Calculations on Zn2Cd2S2SeTe (Aem2, #39) with HSE06 hybrid DFT (remark: doubtful: it includes the strain energy of another functional's geometry) yield an energy relative to the C2 ordering of 6.941 meV/atom.
With DFT (PBEsol), we obtain for copper manganese aluminum oxide (Cu2MnAlO4) (P-3m1, #164) (remark: doubtful) a formation energy of -1.70 eV atom⁻¹.
Calculations on NaVN2 (Fd-3m) with SG4 yield a Poisson's ratio (Hill) of 0.422, a vL (polycrystal) of 7.320 km s⁻¹, a transverse elastic wave velocity in the polycrystal of 2.683 km s⁻¹ and a Debye temperature from elastic constants of 352.4 K.
In the lab, TiCo2Al (Fm-3m) shows an ordered moment of 0.35 μB (for Co). Calculations on Heusler TiCo2Al (Fm-3m, #225) with DFT (PBEsol) yield a DOS near EF (about ±0.2 eV) of 0.534 states/eV per atom, an average Fermi velocity of 2.753 10⁵ m/s, a spin polarization ratio near the Fermi energy of 48.91 % and a largest atomic spin magnetic moment of 0.569 Bohr magnetons.
With DFT-LDA, we obtain for SbNO (I2_12_12_1, #24) (-1.5% uniaxial strain along [001]) a volume of 19.2 Å3/atom.
With SevenNet-0 (machine-learned potential), we obtain for manganese cobalt germanide (Mn2Co3Ge) (P6_3/mmc, #194) a volume of 12.6 Å3/atom.
Measurements on unstrained CoPt3 (Pm-3m) find a volume of 14.06 Å³/atom (diffraction). Calculations on CoPt3 intermetallic (Pm-3m, #221) (+1% uniaxial strain along [001]) with MEAM (force field) yield a volume of 14.4 Å3/atom.
Calculations on Pd7Al intermetallic (I4/mmm, #139) with HSE12 yield a DOS near EF (about ±0.2 eV) of 0.576 states/eV per atom.
Calculations on lanthanum titanium boride (LaTi2B2) (I4/mmm, #139) with DFT (PBEsol) yield a volume of 16.1 Å3/atom.
Calculations on SrCuO6I (P-31c, #163) with MACE-MPA-0 (machine-learned potential) yield a volume of 14.2 Å3/atom.
Calculations on Co3Ni intermetallic (I4/mmm, #139) (+2% uniaxial strain along [110], other dimensions held) with r2SCAN meta-GGA yield a magnetic moment per atom of 1.54 μB per atom.
Calculations on LiC2S2 (C2/m, #12) with DFT (PBEsol) yield a wavenumber of the lowest-lying optical phonon at the Brillouin zone centre (negative if imaginary) of 41.33 cm⁻¹, an average ε∞ of 5.880 and a long-wavelength index of refraction (isotropic average) of 2.425.
Calculations on rubidium nickel fluoride (Rb2NiF4) (I4/mmm, #139) (spins 120° spiral) with DFT (PBEsol) yield a magnetic moment per atom of 0.00 μB per atom.
Calculations on lithium bismuth oxide (Li5BiO5) (C2/m, #12) with MACE-MPA-0 (machine-learned potential) (remark: without LO-TO splitting) yield an ω_max(Γ) of 602 cm⁻¹.
Experimentally, GaS (P63/mmc) has a band gap of 2.5 eV. With HSE06+D3(BJ), we obtain for gallium monosulfide (Cmcm, #63) a theoretical band-gap energy of 2.31 eV.
With r2SCAN meta-GGA, we obtain for Ta8Ru intermetallic (I4/mmm, #139) a cell length a of 9.846 Å, a c-axis length of 3.248 Å, a mass density of 16.34 g/cm^3, a mean nearest-neighbor separation of 2.810 Å, a d_min(Ta–first shell) of 2.791 Å and a maximum first-shell bond length around tantalum of 3.318 Å.
Calculations on RbCrI3 (C2/m) (spins ferromagnetic) with r2SCAN meta-GGA yield a magnetic moment per atom of 0.80 μB per atom.
Calculations on Ga3AlAs3Sb (R3m, #160) (-1.2% biaxial strain in the (0001) plane) with N12 yield a volume of 23.5 Å3/atom.
With r2SCAN meta-GGA, we obtain for In4Al2P5As (P3m1, #156) (+1.6% biaxial strain in the (0001) plane) a hole effective mass mh* harmonically averaged over directions of 0.256 m₀, an energy difference ΔE with respect to the unstrained lattice of 5.810 meV/atom and an average in-plane stress (tensile positive) of 2.360 GPa.
Calculations on potassium zinc indium chloride (KZnInCl6) (P312, #149) with optPBE-vdW (remark: without LO-TO splitting) yield an ω_max(Γ) of 262 cm⁻¹.
With DFT (PBEsol), we obtain for KB2AsO6 (R-3, #148) (on the lattice of KB2SbO6) a theoretical smallest direct gap of 3.355 eV.
With TPSS, we obtain for barium iron tantalate (P4/mmm, #123) (remark: not the ground state; doubtful: it includes the strain energy of another functional's geometry) a formation energy of -2.63 eV atom⁻¹.
With DFT-LDA, we obtain for Ba2NbO4 (I4/mmm) a volume of 15.4 Å3/atom.
Calculations on LiZrIrSn intermetallic (P4_2/mmc, #131) with PET-OMAD-S (machine-learned potential) yield an energy relative to the F-43m ordering of 242.4 meV/atom.
Calculations on C15b Laves phase MgCu4Sn (-2.25% uniaxial strain along [001]) with r2SCAN meta-GGA yield a volume of 14.1 Å3/atom.
With HSE06 hybrid DFT, we obtain for CrHfCN (Fdd2, #43) (remark: doubtful: it includes the strain energy of another functional's geometry) an energy relative to the I-4m2 ordering of -13.30 meV/atom.
Calculations on Na4HgP2 (R-3m) with vdW-DF-cx yield a formation energy of -0.42 eV atom⁻¹.
With r2SCAN meta-GGA, we obtain for manganese monoselenide (P-3m1, #164) (-2% biaxial strain in the (0001) plane) a largest atomic spin magnetic moment of 4.139 Bohr magnetons.
Calculations on Mo3Ir2 (P4/mmm) with DFT (PBEsol) yield a formation energy of -0.19 eV atom⁻¹.
Calculations on strontium gallium silicide (Sr5Ga5Si) (P-6m2, #187) with DFT (PBEsol) yield a formation energy of -0.43 eV atom⁻¹.
Calculations on titanite-type CaGe2O5 (C2/c, #15) (-2.4% biaxial strain in the (100) plane) with r2SCAN meta-GGA yield a maximum first-shell bond length around oxygen of 1.972 Å and an ε⊥ (normal to the (100) plane) of 1.110 %.
Calculations on rock-salt cadmium monoxide (+1.6% biaxial strain in the (001) plane) with WC yield a DOS near EF (about ±0.2 eV) of 0.201 states/eV per atom and an average Fermi velocity of 2.276 10⁵ m/s.